[r²SCAN+D3(BJ)] tetragonal YAgTe2 in P-421m, no. 113: mean atomic volume = 29 Å3/atom
[DFT-LDA] tetragonal Pb3SnSe4 in P4/mmm, no. 123: mean atomic volume = 27 Å3/atom
[DD-r²SCANH+SOC] trigonal Rb2NaAlF6 in P-3m1, no. 164: computed VBM–CBM gap = 12.6 eV
[v2-sregTM] tetragonal SnGe4C in I-4m2, no. 119 (remark: doubtful: the average over energy may be far from the value at the Fermi level itself, and can even change the other way): D(E) averaged from about 0.2 eV below to about 0.2 eV above E_F = 0.187 states/eV per atom
[r²SCAN+SOC] LaLuO3 in Pnma: mean atomic volume = 15 Å3/atom
[optB88-vdW] tetragonal Hf4PbGe in I422, no. 97: mean atomic volume = 21 Å3/atom
[DFT-LDA] cubic ordered Sr0.5Ca0.5Ag in Fm-3m, no. 225: formation enthalpy = -0.3 eV/atom
[r2SCAN meta-GGA] WPt3 in I4/mmm, at 5 GPa: lattice parameter along the a axis = 3.869 Å, length of lattice vector c = 7.995 Å, theoretical density = 21.35 g cm⁻³, mean nearest-neighbor separation = 2.735 Å, mean bond length between the Pt site and its 12 nearest neighbours = 2.766 Å
[r2SCAN meta-GGA] bronze-phase TiO2, applied [001]–[010] shear of +2.25%: computed direct band gap = 3.398 eV; vs experiment: unstrained TiO2 (anatase, I41/amd): smallest direct gap = 3.98 eV (experiment quoted from earlier work)
[PET-OMat-S (machine-learned potential)] monoclinic Pb6S3SeTe2 in C2/m, no. 12, applied [010]–[100] shear of +1.8%: lowest optical phonon frequency at Γ (imaginary shown as negative) = -25.78 cm⁻¹
[PET-OMAD-S (machine-learned potential)] trigonal ordered PdTe0.75Se1.25 in P3m1, no. 156: mean atomic volume = 21 Å3/atom
[HSE06 hybrid DFT] Fe2Si in P-3m1, +2.25% shear strain between [0001] and [11-20]: magnetic moment per atom = 1.6 μ_B/atom
[SevenNet-0 (machine-learned potential)] Gd3AlC in Pm-3m, -2.4% biaxial strain in the (001) plane: lowest optical phonon frequency at Γ (imaginary shown as negative) = 49.25 cm⁻¹
[vdW-DF2] cubic Sc6In2O in Fm-3m, no. 225: D(E) averaged from about 0.2 eV below to about 0.2 eV above E_F = 1.288 states/eV per atom
[DD-PBE0+SOC] LaLu3S4F4 in Imm2: computed VBM–CBM gap = 3.5 eV
[r2SCAN meta-GGA] rhombohedral Ag3AuTeSe in R3, no. 146, under biaxial strain of -0.8% in the (0001) plane: computed direct band gap = 0.944 eV
[PET-OMAD-S (machine-learned potential)] trigonal Sc2In3Ga3N8 in P3m1, no. 156 (remark: without LO-TO splitting): ω_max(Γ) = 669 cm⁻¹
[DFT (PBEsol)] YAuSe2 in C2/m: average electron effective mass = 0.30 mₑ
[GW (G0W0 from PBE)] trigonal MgCd2S3 in P3m1, no. 156, under biaxial strain of +3.6% in the (0001) plane: computed VBM–CBM gap = 2.3 eV
[HSE06 hybrid DFT] rhombohedral Na2SnGeCl6 in R3, no. 146 (remark: without LO-TO splitting): ω_max(Γ) = 303 cm⁻¹
[HISS] tetragonal CGe2Si5 in I-42m, no. 121: computed VBM–CBM gap = 1.0 eV
[r²SCAN+SOC] hexagonal ordered Sc2In0.5Al0.5 in P-6m2, no. 187: computed VBM–CBM gap = 0.0 eV
[DFT-LDA] BaSrTe2 in P4/mmm, -2% uniaxial strain along [001]: computed VBM–CBM gap = 1.5 eV
[r2SCAN meta-GGA] tetragonal ordered SrSe0.5Te0.5 in P4/mmm, no. 123: formation enthalpy = -2.2 eV/atom